Calculated properties

According to DFT-r2SCAN, rhombohedral Mg2Ir3Si (space group R-3m) has a field gradient Vzz (Ir) of -29.9 ×10²¹ V/m² and a field gradient's asymmetry (Ir) of 0.03.
At the DFT-r2SCAN level, tetragonal BaAuSn3 (space group I4mm) shows a quadrupole coupling size (Au) of 44.8 MHz and a highest NQR line (Au) of 22.4 MHz.
At the r2SCAN with HSE06 band edges level, N on O's site in Zn4B6O13 (space group I-43m) (site 2a at 0 0 0) shows a unpaired electrons (charge +1) of 2.
At the DFT-r2SCAN level, the NbCo2/α-Ga2O3 (0001) contact shows an interface energy of 0.70 J/m².
At the DFT-r2SCAN level, monoclinic La2ZnAl2 (space group C2/m) shows a resistivity times mean free path along worst axis of 42.5 ×10⁻¹⁶ Ω m².
At the r2SCAN+U shifted to the HSE06 gap level, monoclinic Na3CeI6 (space group C2) shows a refractive index at 589 nm (perpendicular to the ab plane) of 1.79, a refractive index at 589 nm (along a) of 1.80 and a refractive index at 589 nm (along b) of 1.80.
According to r2SCAN with spin–orbit coupling, tetragonal Co4NiIr4 (space group I4/mmm) has an orbital moments (spins along c, Co) of 0.070 μB and an orbital moments (spins along a, Co) of 0.064 μB.
At the DFT-r2SCAN level, monoclinic Li2IrO3 (space group C2/c) shows an elastic constant (C11) of 191 GPa, an elastic constant (C12) of 90.8 GPa, an elastic constant (C13) of 86.1 GPa, an elastic constant (C22) of 250 GPa, an elastic constant (C23) of 103 GPa and an elastic constant (C33) of 263 GPa.
According to r2SCAN+D4, ZrCl3 (space group P63/mcm) has a volume of 27.1 Å³ per atom. Experimentally, ZrCl3 (C2/m) has a volume of 40.84 Å³/atom (diffraction).
According to DFT-HSE06, a configurationally random alloy of Cd0.875Zn0.125GeP2 (space group I-42d) has a calculated gap bowing of 0.37 eV.
According to r2SCAN+rVV10 with HSE06 band edges, W incorporated on the Nb sublattice in orthorhombic NbOF3 (space group Cmcm) (at the allowed chemical potentials that minimize its formation energy) (remark: further charges may be stable) has a formation energy with Fermi level in mid gap of -1.96 eV.
According to DFT-r2SCAN, hexagonal NiPdP (space group P-62m) has a permittivity at 633 nm (ε1) of 0.21.
According to r2SCAN with HSE06 band edges, the Hf self-interstitial in orthorhombic perovskite SrHfO3 (space group Pnma) (at the allowed chemical potentials that minimize its formation energy) has a formation energy with Fermi level in mid gap of 0.86 eV.
At the r2SCAN+rVV10 with HSE06 band edges level, F incorporated on the O sublattice in triclinic C13H20N2O (space group P-1) shows a zero phonon line (electron capture at charge +1) of 3.46 eV, a relaxation energy (electron capture at charge +1) of 1.02 eV, a mean phonon energy (electron capture at charge +1) of 113 meV, a classical barrier to nonradiative capture (electron capture at charge +1) of 1.45 eV, an emission peak if radiative (electron capture at charge +1) of 2.44 eV and an emission width at 300 K (electron capture at charge +1) of 0.81 eV.
At the DFT-r2SCAN level, a neutral Sn vacancy in hexagonal CaZnSn (space group P6_3mc) (Sn-rich) (remark: ends as Zn on Sn's site, 3.1 Å from a vacancy of Zn) shows a formation energy of 1.71 eV.
At the DFT-r2SCAN level, monoclinic Ca2Ir2Ga (space group C2/c) shows a field gradient Vzz (Ir) of -29.0 ×10²¹ V/m² and a field gradient's asymmetry (Ir) of 0.39.
At the r2SCAN with HSE06 band edges level, W incorporated on the Ta sublattice in monoclinic Ta2O3(TeO3)2 (space group P2_1/c) (4e site at (0.37, 0.0, 0.6), most favorable growth conditions for the defect) (remark: further charges may be stable) shows a formation energy with Fermi level in mid gap of -0.24 eV.
At the r2SCAN+rVV10 shifted to the HSE06 gap level, hexagonal BaSb (space group P-62m) shows a direct absorption at 589 nm of 12 per μm.
At the DFT-r2SCAN level, the 193Ir Mössbauer effect in rhombohedral La8RhIr3Au3 (space group R-3m) shows a quadrupole splitting (Ir) of -0.66 mm/s, a field gradient Vzz (Ir) of -4.27 ×10²¹ V/m² and a field gradient's asymmetry (Ir) of 0.00.
At the DFT-r2SCAN level, orthorhombic Ti3PdZn2 (space group Pmmm) shows a Neel temperature of 162 K, a fastest magnon speed of 12 km/s and a slowest magnon speed of 7.0 km/s.
At the r2SCAN with spin–orbit coupling level, monoclinic Hf2TiS6 (space group C2/m) (remark: The undoped crystal's own electrons and holes change the coefficient by 10 μV/K or more up to 10¹⁸ per cm³ at 600 K and up to 10¹⁹ at 900 K, and the second set's often at heavier doping and lower temperature too. Those values hang on the gap, and on giving electrons and holes the same relaxation time. r2SCAN usually makes a gap too narrow. HSE06 gives these bands a gap of 1.28 eV) shows a undoped conductivity over relaxation time (best conducting, 300 K) of 1.1e-05 ×10¹⁸ per Ω m s, a undoped conductivity over relaxation time (second, 300 K) of 1.1e-05 ×10¹⁸ per Ω m s and a undoped conductivity over relaxation time (third, 300 K) of 2e-06 ×10¹⁸ per Ω m s.
According to HSE06 with spin–orbit coupling, p-type conduction in monoclinic Lu2Zr2O7 (space group C2/m) has a Seebeck coefficient at 900 K (doping 1e+18 per cm³) of 853 μV/K, a Seebeck coefficient at 900 K (doping 1e+19 per cm³) of 655 μV/K, a Seebeck coefficient at 900 K (doping 1e+20 per cm³) of 457 μV/K and a Seebeck coefficient at 900 K (doping 1e+21 per cm³) of 262 μV/K.
At the r2SCAN with HSE06 band edges level, interstitial Bi in BiVO4 (space group Pbcn) (in the growth that favours it most) shows a formation energy with Fermi level at valence band top (charge +1) of 0.50 eV.
At the GW (G₀W₀@HSE06) level, tetragonal CuHg2GaS4 (space group I-4) shows a calculated band gap of 1.20 eV.